Calculated properties

compound  symmetry  method  result  lab value
ordered Ga0.5Al0.5Sb  P3m1, trigonal  r²SCAN+rVV10  theoretical Kane energy of the transition across the least direct gap 4.16 eV; theoretical height of the onset of absorption above the band gap 0.31 eV  -
AcGaO3  Imma  HSE06 hybrid DFT  theoretical band gap 4.88 eV  -
AgIn2Se3I  P1, triclinic  r²SCAN+rVV10  density-of-states mass of the electrons 0.18 mₑ; electron mass in the lightest direction 0.17 mₑ; electron mass in the heaviest direction 0.23 mₑ; electrons' distance to the next band at their edge 1.60 eV; density-of-states mass of the holes 1.41 mₑ; hole mass in the lightest direction 0.45 mₑ  -
SnGeSe2  R-3m  r²SCAN+rVV10  net moment 0.00 μB per atom  -
WSb2O6  P21/c, monoclinic  HSE06 hybrid DFT  theoretical band gap 1.28 eV  WSb2O6 (P-1): band gap 2.38 eV (nanostructure, UV-vis absorption edge of a suspension)
Sr2PbWO6  P21/c  r²SCAN, averaged at 300 K  mean hole mass 0.69 mₑ  -
Sr3SnN  Pm-3m, cubic  r2SCAN meta-GGA  energy of formation -0.78 eV per atom  -
CsXeF7  P213, cubic  r2SCAN meta-GGA  volume 17.2 Å³ per atom  -
BiInSe  R-3m, rhombohedral  r²SCAN+rVV10  density 6.92 g/cm³; energy above competing phases 60 meV/atom; cohesive energy 3.02 eV/atom; states at Fermi level 0.03 per eV per atom  -
ZrOI2  Immm, orthorhombic  r²SCAN+rVV10  net moment 0.00 μB per atom  -
TiIn12N2  P-3m1, trigonal  r²SCAN+rVV10  density 7.28 g/cm³; cohesive energy 3.28 eV/atom; states at Fermi level 0.347 per eV per atom  -
PbCuScS3  Cmcm, orthorhombic  r²SCAN, of the electrons alone, at long wavelengths  refractive index 3.183; birefringence 0.103  -
CaRhGeH  P-6m2, hexagonal  r2SCAN meta-GGA  density 5.93 g/cm³; energy above competing phases 194 meV/atom; cohesive energy 4.03 eV/atom; states at Fermi level 0.57 per eV per atom  -
MgNb2Si2  P4/mbm, tetragonal  r2SCAN meta-GGA  net moment 0.00 μB per atom  -
NaSrNbO4  P4/nmm, tetragonal  a learned potential, harmonic, on a structure that the potential relaxed and DFT didn't  lowest optical phonon at Γ (negative if imaginary) by a learned potential -70 cm⁻¹; highest phonon at Γ without the LO shift by a learned potential 858 cm⁻¹; lowest phonon among the waves that double the cell (negative if imaginary) by a learned potential -87 cm⁻¹; most imaginary phonon (negative, or 0 if there is none) by a learned potential -87 cm⁻¹; top of the phonon spectrum by a learned potential 928 cm⁻¹  -
Ir5Cu2SiB2  P4/mbm, tetragonal  a learned potential, Reuss's bound at 300 K, on a structure that the potential relaxed and DFT didn't  Reuss bulk modulus at 300 K by a learned potential 270.4 GPa  -